Compound, Symmetry, System, Functional, Remark, Theoretical E_g [eV], expt.
InScY2N4, "R-3m, no. 166", -, vdW-DF-cx, -, 0.83, -
Sn2Ge3, Cm, "+2.25% biaxial strain in the (001) plane, other dimensions held", LDA, -, 0.00, -
Al7Ga2P3As6, Cm, -, GLLB-SC, -, 2.44, -
vanadium dioxide(R), -, -, vdW-DF-C09, -, 0.00, "VO2 (monoclinic, P21/c): optical gap = 0.62 eV (semiconducting phase, just below the 340 K transition, optical measurements)"
Bi2TlRbO4, "C2, no. 5", -, HSE06@PBE, -, 3.11, -
TiZrBa2O6, "Amm2, no. 38", under biaxial strain of -1.5% in the (001) plane, HSE06, -, 4.35, "unstrained TiZrBa2O6 (alloy, Pm-3m): band gap = 3.3 eV (diffuse reflectance)"
Re2SSe2Te, "P3m1, no. 156", -, HSE06, -, 0.00, -
ordered Ga1.5Al0.5O3, "Cm, no. 8", "+1% (100) biaxial strain, out-of-plane dimension fixed", PBE0@PBE, -, 4.72, "Ga1.5Al0.5O3 (alloy, monoclinic beta, C2/m): band gap = 5.15 eV (film, XPS energy loss onset)"
Fe4CdZnO8, "F-43m, no. 216", -, PBEsol, not the ground state, 0.00, -
InGa3N4, P63mc, -, LDA, -, 1.17, "InGa3N4 (alloy, P63mc): band gap = 2.55 eV (film, 105 nm, 295 K, optical transmission)"
ScBi2GaO6, R3, -, B3LYP, -, 4.68, -
ordered Hf0.25Zr0.75O2, "P-42m, no. 111", under biaxial strain of -2% in the (110) plane, GW (G₀W₀@PBEsol), -, 5.65, -
Sn2ZnMgO6, "R3, no. 146", -, HSE06@PBE, -, 3.78, -
Sn3PO4F3, "R3, no. 146", -, LAK, -, 4.17, "band gap = 4.31 eV (powder, 295 K, diffuse reflectance)"
GeTe, P63mc, -, HSE03, -, 0.67, "GeTe (amorphous): optical gap = 0.52 eV (298 K, photon energy where absorption coefficient is 100 cm-1)"
ZrHfGe2O8, "I-4, no. 82", uniaxially strained by +0.5% along [110], HSE06@PBE, -, 5.86, -
PbFe2BaO6, "P4/mmm, no. 123", same cell size and shape as SrFe2PbO6, AM05, -, 0.00, -
Na2Cl3, "R-3c, no. 167", -, r2SCAN, -, 0.00, -
YMg2PO6, "Cc, no. 9", same cell size and shape as Mg2YVO6, PBE0, -, 5.13, -
Nb4C3N, "Fmm2, no. 42", -, r2SCAN, -, 0.00, -
Ti2ZnMnO6, "R3, no. 146", -, PBEsol, -, 1.07, -
Cs2IBr, Fm-3m, +0.8% biaxial strain in the (001) plane, PBEsol, -, 4.01, -
Ta3Zr2HfN6, "Pmm2, no. 25", under biaxial strain of +1% in the (010) plane, r2SCAN+SOC, -, 0.00, -
ordered Sn0.5Ge0.5, "P63mc, no. 186", under biaxial strain of -1.2% in the (11-20) plane, B3PW91, -, 0.41, -